Simulation summary

WMo3Se2Te6 in Imm2, orthorhombic; DFT (PBE) (remark: doubtful); hole mass (harmonic mean over directions): 0.732 m_e
Cs2RbBiF6 in Fm-3m, cubic; DFT (PBEsol); volume: 23.9 Å³ per atom [measured: volume = 22.96 Å³/atom (diffraction)]